Computed values

[optB88-vdW] monoclinic Au4Ag2Cd3 (C2/m): density of states within about 0.2 eV of the Fermi level = 0.328 states/eV per atom
[HISS] orthorhombic Ni2AgCu5 (Pmm2), -3% [100] uniaxial strain, lateral dimensions fixed: density of states within about 0.2 eV of the Fermi level = 0.271 states/eV per atom, energy relative to the unstrained cell = 8.118 meV/atom, uniaxial stress, positive in tension = -7.119 GPa
[DFT (r2SCAN)] tetragonal LaY3Ag2 (P4/mmm): density of states within about 0.2 eV of the Fermi level = 1.043 states/eV per atom
[DFT (LDA)] cubic WGaCl6 (F-43m): density of states within about 0.2 eV of the Fermi level = 0.713 states/eV per atom
[DFT (r2SCAN)] TaW4Cr4 (I4/mmm), -1% biaxial strain in the (001) plane: density of states within about 0.2 eV of the Fermi level = 0.486 states/eV per atom, energy relative to the unstrained cell = 4.581 meV/atom, mean in-plane stress, positive in tension = -5.311 GPa
[AM05] tetragonal TaNbW4Mo2 (P-4m2): density of states within about 0.2 eV of the Fermi level = 0.408 states/eV per atom
[DFT (r2SCAN)] orthorhombic Fe4Ag3Pt2 (Imm2): density of states within about 0.2 eV of the Fermi level = 0.620 states/eV per atom, spin polarisation near the Fermi level = -60.39 %, largest spin moment on one atom = 3.241 μB
[TM] UGe3 (Pm-3m): density of states within about 0.2 eV of the Fermi level = 0.881 states/eV per atom, mean Fermi velocity = 3.425 10⁵ m/s
[r2SCAN+rVV10] MoSe2 (C2/m), on the lattice of MoTe2: density of states within about 0.2 eV of the Fermi level = 0.405 states/eV per atom
[GAM] tetragonal In4N2AsSb (P-4m2), uniaxially strained by +1.5% along [100]: density of states within about 0.2 eV of the Fermi level = 0.246 states/eV per atom
[DFT-PBEsol] SrScAg2Ga2 (P-3m1), +2.25% uniaxial strain along [0001], other dimensions held: density of states within about 0.2 eV of the Fermi level = 0.530 states/eV per atom, energy relative to the unstrained cell = 2.999 meV/atom, uniaxial stress, positive in tension = 1.947 GPa
[DFT (r2SCAN)] orthorhombic NiIr2Cu3 (Pmmm): density of states within about 0.2 eV of the Fermi level = 0.895 states/eV per atom, shear modulus (Hill average) = 80.60 GPa, Young's modulus (Hill average) = 216.4 GPa, Poisson's ratio (Hill average) = 0.343, longitudinal speed of sound in a polycrystal = 4.871 km/s, transverse speed of sound in a polycrystal = 2.383 km/s
[DFT-PBEsol] monoclinic Sr2Mo2CP2 (C2/m), -1% (100) biaxial strain: density of states within about 0.2 eV of the Fermi level = 0.633 states/eV per atom, energy relative to the unstrained cell = 1.596 meV/atom, mean in-plane stress, positive in tension = -1.239 GPa
[PBEsol+SOC] Mn4AlC2As (P-6m2), spins ferromagnetic: density of states within about 0.2 eV of the Fermi level = 0.673 states/eV per atom, largest spin moment on one atom = 1.882 μB, largest orbital moment on one atom, in size = 0.006 μB
[r2SCAN+rVV10] rhombohedral Pb2SiC (R3m), external pressure of 1 GPa: density of states within about 0.2 eV of the Fermi level = 0.286 states/eV per atom
[DFT (r2SCAN)] cubic Au3Sn (Fm-3m): density of states within about 0.2 eV of the Fermi level = 0.193 states/eV per atom, mean Fermi velocity = 11.91 10⁵ m/s, elastic constant C11 = 99.75 GPa, elastic constant C12 = 113.7 GPa, elastic constant C44 = 12.12 GPa
[optB88-vdW] orthorhombic LiUFe4As4 (Cmmm): density of states within about 0.2 eV of the Fermi level = 1.003 states/eV per atom, largest spin moment on one atom = 0.075 μB
[DFT-PBEsol] trigonal Cr2NbWN4 (P3m1), +1.6% (0001) biaxial strain: density of states within about 0.2 eV of the Fermi level = 0.435 states/eV per atom, energy relative to the unstrained cell = 8.607 meV/atom, mean in-plane stress, positive in tension = 7.843 GPa
[DFT-PBEsol] CaCuBr6 (R-3): density of states within about 0.2 eV of the Fermi level = 1.129 states/eV per atom
[v2-sregTM] rutile-type TaO2, uniaxially strained by +0.75% along [100]: density of states within about 0.2 eV of the Fermi level = 0.376 states/eV per atom
[DFT-PBEsol] orthorhombic RhAuCu4 (Pmmm), +3% (001) biaxial strain: density of states within about 0.2 eV of the Fermi level = 0.740 states/eV per atom, energy relative to the unstrained cell = 11.78 meV/atom, mean in-plane stress, positive in tension = 4.697 GPa
[SG4] trigonal Ni2PtCu4Al3 (P3m1), external pressure of 8 GPa: density of states within about 0.2 eV of the Fermi level = 0.389 states/eV per atom
[DFT-PBEsol] tetragonal ScVSb (I4/mmm): density of states within about 0.2 eV of the Fermi level = 0.785 states/eV per atom, shear modulus (Hill average) = 56.20 GPa, Young's modulus (Hill average) = 144.4 GPa, elastic constant C11 = 151.9 GPa, elastic constant C12 = 88.76 GPa, elastic constant C13 = 81.84 GPa
[WC] tetragonal FeAu (P4/mmm): density of states within about 0.2 eV of the Fermi level = 0.894 states/eV per atom, spin polarisation near the Fermi level = -74.46 %, largest spin moment on one atom = 2.782 μB; vs experimental value: FeAu (P4/mmm): ordered moment = 2.5 μB (film, for Fe)